Computed values

| compound | symmetry | case | functional | result | measured |
|---|---|---|---|---|---|
| TiZr$_{2}$Cl$_{6}$ | No. 176 | - | r2SCAN+U+rVV10 | magnetic moment 0.00 μ_B/atom | - |
| ZnLa$_{2}$BaO$_{5}$ | No. 140 | - | r²SCAN | calculated energy band gap 3.59 eV | optical gap 4.7 eV (roughly, from a Tauc plot for an indirect gap, at an unstated temperature, by diffuse reflectance, on a powder) |
| CaGe$_{3}$Se$_{4}$ | No. 146 | - | B3LYP | electronic contribution to the dielectric constant 8.37; lowest optical phonon frequency ω$_{opt}$(Γ) 60 cm⁻¹; highest zone-centre phonon wavenumber with the longitudinal-optical (LO) correction 219 cm⁻¹ | - |
| Al$_{7}$CuSc$_{3}$Ge | No. 47 | - | r²SCAN | intrinsic resistivity at 300 K 12.1 μΩ-cm | - |
| InBiBaRbO$_{6}$ | No. 216 | - | r²SCAN | E$_{f}$ -1.62 eV atom⁻¹ | - |
| ordered Ga$_{0.5}$Al$_{0.5}$Te | No. 160 | - | r2SCAN, static, by perturbation theory | powder average of the second-order non-linear coefficient d at zero frequency 30.42 pm/V; maximum static SHG coefficient for parallel polarizations 44.21 pm/V | - |
| SrCdZnSb2 | P3m1 | (01-13) surface | r²SCAN | surface energy 0.46 J/m² | - |
| Mo$_{2}$W$_{3}$Mg$_{5}$Sr$_{10}$O$_{30}$ | No. 87 | - | r²SCAN | volume per atom 12.3 Å3/atom | - |
| Al$_{2}$Zr$_{3}$SiC$_{5}$ | No. 186 | - | r2SCAN+rVV10 | volume per atom 12.1 Å3/atom | - |
| BP7O10N6 | P1 | (1-11) surface | r²SCAN | surface energy 1.20 J/m² | - |
| PtLi$_{2}$Si | No. 216 | (111) facet | r²SCAN | surface energy 0.70 J/m² | - |
| Fe2NiSi | Fm-3m | (100) surface | r²SCAN | surface energy 1.79 J/m² | - |
| Na$_{6}$Fe$_{3}$P$_{4}$O$_{16}$ | No. 220 | - | HSE06, on the structure from r2SCAN+U, of the electrons alone, at long wavelengths | RI 1.560; optical birefringence 0.000 | - |
| GaBe$_{8}$Co | No. 166 | - | r²SCAN | compression modulus 130 GPa | - |
| Bi$_{4}$CuGeIr$_{7}$Te$_{3}$Se$_{8}$ | No. 146 | temperature: 600, bands: hse06, carriers: electrons, doping: 19 | phonons at Γ and the response to a field (r2SCAN) | static dielectric constant ε$_{s}$ (AMSET input) 31.4; effective polar optical phonon energy 9 meV | - |
| NaB3Se5 | Pna21 | gap: HSE06, wavelength: 589, thickness: 500 | r²SCAN | calculated Kane parameter E$_{p}$ for the transition across the lowest direct bandgap 0.15 eV | - |
| SnCs$_{2}$H$_{6}$ | No. 225 | - | r²SCAN | mass per unit volume 3.63 g/cm3; crystal binding energy relative to isolated atoms 2.17 eV atom⁻¹ | - |
| Pb$_{3}$Sb$_{4}$O$_{9}$ | No. 146 | - | HSE | E$_{f}$ -1.16 eV atom⁻¹ | - |
| InSiS$_{3}$ | No. 162 | - | Boltzmann equation in r2SCAN+rVV10 | proportion of κ$_{L}$ due to wave-like phonon tunnelling at 300 K (Boltzmann equation, r2SCAN) 2.67 %; lattice thermal conductivity anisotropy ratio κ$_{max}$/κ$_{min}$ at 300 K (BTE, r2SCAN) 3.24; lattice thermal conductivity along the least conductive direction at 300 K (BTE, r2SCAN) 2.13 W/(m·K); ⟨Γ/ω⟩ (phonon BTE, r2SCAN, 300 K) 1.87 %; direction-averaged lattice thermal conductivity κ$_{L}$ at 300 K from dispersion-corrected r2SCAN 5.3 W/(m·K) | - |
| beryllium phosphide (Be$_{3}$P$_{2}$) | No. 198 | - | r2SCAN+rVV10 | decomposition energy ΔE$_{d}$ (compound minus competing phases) 170 meV/atom | - |
| Ru3Sn4Sb3 | Im-3m | - | HSE | calculated energy band gap 0.35 eV | - |
| Re$_{2}$C | No. 194 | (10$\bar{1}$1) facet | r2SCAN+rVV10 | surface energy 3.46 J/m² | - |
| Co$_{3}$GeSi$_{5}$ | No. 156 | - | r²SCAN | magnetic moment 0.00 μ_B/atom | - |
| ordered PtSe$_{0.2}$S$_{0.8}$ | No. 84 | - | r²SCAN | volume per atom 19.2 Å3/atom | - |